DFT results

Experimentally, CoO2 (Cm) has a volume of 10.12 Å³/atom (diffraction). According to r2SCAN, CoO2 in Pa-3, #205 has a volume of 7.8 Å3/atom.
Experiment gives AlN (P63mc) a volume of 10.43 Å³/atom (diffraction). At the r2SCAN level, AlN shows a volume of 10.4 Å3/atom.
At the rev-vdW-DF2 level, InSb2Se in C2/m shows a volume of 29.4 Å3/atom.
According to r2SCAN, K2MgP in P4/nmm has a volume of 36.6 Å3/atom.
According to HSE06, ZnInAl3As4Se in Cm, #8 has a volume of 24.0 Å3/atom.
According to r2SCAN, LiCu2VSe4 in P-42m, #111 has a volume of 22.3 Å3/atom.
In experiments on NiS (R3m), the volume is 13.96 Å³/atom (diffraction). According to r2SCAN, NiS in F-43m, #216 has a volume of 15.7 Å3/atom.
According to r2SCAN, Ca4LaBi3O in P4/mmm, #123 has a volume of 28.8 Å3/atom.
At the r2SCAN level, TiRe2O6 in P-31m, #162 shows a volume of 10.3 Å3/atom.
According to r2SCAN+rVV10, GaIrSe3 in R3m has a volume of 21.9 Å3/atom.
At the r2SCAN level, Al2TeO6 in Pbcn, #60 shows a volume of 9.5 Å3/atom.
At the r2SCAN+rVV10 level, RhAsSe in P213, #198 shows a volume of 17.5 Å3/atom.
According to r2SCAN+rVV10, MgGaSbSe in Pmn21, #31 has a volume of 27.6 Å3/atom.
At the r2SCAN+rVV10 level, ordered Ga0.75Al0.25As in P3m1, #156 shows a volume of 22.6 Å3/atom.
According to r2SCAN, K2BaSnSeS3 in Cc, #9 has a volume of 29.7 Å3/atom.
According to r2SCAN, BaMgAs2 in Imm2, #44 has a volume of 27.4 Å3/atom.
According to r2SCAN, C14 Laves phase DyRe2 has a volume of 18.5 Å3/atom.
Measurements on TaON (P21/c) find a volume of 10.66 Å³/atom (diffraction). According to r2SCAN, TaON in Pca21 has a volume of 11.6 Å3/atom.
At the r2SCAN level, Zn4Sn3TaN8 in Cm, #8 shows a volume of 13.5 Å3/atom.
At the r2SCAN level, KZnH2F in Pnma shows a volume of 16.1 Å3/atom.
As measured, Li2TiO3 (C2/c) has a volume of 8.86 Å³/atom (diffraction). At the r2SCAN+U level, Li2TiO3 in Fddd, #70 shows a volume of 8.8 Å3/atom.
At the r2SCANh level, In3Sn3ReSi2O9 in R3m, #160 shows a volume of 13.8 Å3/atom.
According to r2SCAN, Li2PdH3 in C2/m, #12 has a volume of 8.6 Å3/atom.
According to PBEsol, La2NiI in P63/mmc, #194 has a volume of 29.7 Å3/atom.
According to r2SCAN, NaMn2Te3 in P63/mmc, #194 has a volume of 26.6 Å3/atom.
At the r2SCAN level, CsCuPTe2Se in P21/c, #14 shows a volume of 33.6 Å3/atom.
According to HSEsol, CsZn2AlTe4 in P2/c, #13 has a volume of 38.0 Å3/atom.
At the r2SCAN level, Be3GeS5 in C2221, #20 shows a volume of 16.8 Å3/atom.
At the r2SCAN+U level, CuBe3AlO5 in P3m1, #156 shows a volume of 8.0 Å3/atom.
At the r2SCAN level, Lu2PdSi3 in C2221, #20 shows a volume of 18.5 Å3/atom.
According to r2SCAN, MnFeSi4 in Cmce, #64 has a volume of 12.6 Å3/atom.
At the r2SCAN level, MgGeN2 in Pca21 shows a volume of 11.7 Å3/atom.